Computed values

1. melilite-type Ca₂MgSi₂O₇: r²SCAN+rVV10 formation energy per atom -3.26 eV per atom; vs experimental value: formation enthalpy -3865.6 kJ/mol, or -3.3387 eV/atom (akermanite, 298 K, calorimetry)
2. Na₂MnGe₂Se₆ (I4/mcm, no. 140): vdW-DF-cx lattice constant a 7.709 Å, lattice constant c 18.842 Å; vs experimental value: a = 7.772, c = 19.077 Å (153 K, diffraction)
3. Re₂C (P6₃/mmc, no. 194): BEEF-vdW formation energy per atom -0.03 eV per atom
4. Cs2HgSn3Se8 (P212121): vdW-DF-cx lattice constant a 7.918 Å, lattice constant b 12.488 Å, lattice constant c 18.473 Å; vs experimental value: a = 7.92, b = 12.666, c = 18.538 Å (293 K, diffraction, on the paper's own axes)
5. BaLa₂In₂Se₇ (Pbam, no. 55), structure relaxed with r2SCAN+rVV10: CAM-B3LYP calculated band gap 3.98 eV
6. K2Sn2S5 (C2/c): BEEF-vdW calculated band gap 1.41 eV; vs experimental value: band gap 2.36 eV (monoclinic)
7. cubic KNbO₃: PBE0 volume per atom 12.6 Å3/atom; vs experimental value: KNbO3 (P4mm): volume 12.98 Å³/atom (diffraction)
8. Ni2TiIn (Fm-3m): revPBE lattice constant a 6.168 Å; vs experimental value: a = 6.099 Å (Cu2MnAl type)
9. ZrS₃ (P2₁/m, no. 11): MS2 formation energy per atom -1.36 eV per atom; vs experimental value: formation enthalpy -619.8 kJ/mol (powder, assessed value from Chemical Thermodynamics of Zirconium)
10. TeCl₄ (C2/c, no. 15): optB88-vdW volume per atom 29.4 Å3/atom; vs experimental value: volume 30.23 Å³/atom (diffraction)
11. Ba₂SmInTe₅ (Cmc2₁, no. 36), structure relaxed with r2SCAN+rVV10: an optimally tuned hybrid (remark: 4f levels left out) calculated Eg (direct) 1.76 eV
12. NaInTe₂ (I4/mcm, no. 140): PBE+D3 volume per atom 29.8 Å3/atom; vs experimental value: volume 31.53 Å³/atom (diffraction)
13. skutterudite RhSb₃: RPBE bulk modulus B 82 GPa; vs experimental value: bulk modulus 95 GPa (skutterudite, powder, 298 K, Birch fit below 10 GPa, B0' fixed at 6, high-pressure XRD)
14. hexagonal perovskite Ba₅Nb₄O₁₅, r²SCAN-relaxed geometry: HISS calculated Eg (direct) 4.83 eV; vs experimental value: smallest direct gap 3.9 eV (powder, diffuse reflectance)
15. HoPO₄ (I4₁/amd, no. 141): rVV10 lattice constant a 6.920 Å, lattice constant c 6.086 Å; vs experimental value: a = 6.877, c = 6.018 Å (xenotime, single crystal, single-crystal X-ray diffraction)
16. Cs2AgBiCl6 double perovskite (Fm-3m): DFT-LDA elastic stiffness c33 64.6 GPa, elastic stiffness c44 8.5 GPa, elastic stiffness c66 8.5 GPa; vs experimental value: C44 8.55 GPa (single crystal, 293 K, Brillouin light scattering)
17. AuIn₂ (Fm3̄m, no. 225): r²SCAN, at 300 K with vibrations volume per atom 24.1 Å3/atom; vs experimental value: volume 22.91 Å³/atom (diffraction)
18. spinel MnV₂O₄: MS2 volume per atom 10.9 Å3/atom; vs experimental value: volume 11.04 Å³/atom (diffraction)
19. Be (P6₃/mmc, no. 194): rVV10 volume per atom 7.8 Å3/atom; vs experimental value: volume 8.11 Å³/atom (diffraction)
20. Rh₂Si (Pnma, no. 62): vdW-DF2 volume per atom 14.7 Å3/atom
21. ZrSeS (P3m1): r²SCAN-L formation energy per atom -1.63 eV per atom
22. GdPt2 (Fd-3m): AM05 spin moment per Gd atom 6.93 μ_B
23. β-FeSe (P4/nmm, no. 129): PBE0 (remark: in its own antiferromagnetic order) magnetic moment 0.00 Bohr magnetons per atom
24. orthorhombic PbBr₂: AM05 volume per atom 58.0 Å3/atom; vs experimental value: volume 30.34 Å³/atom (diffraction)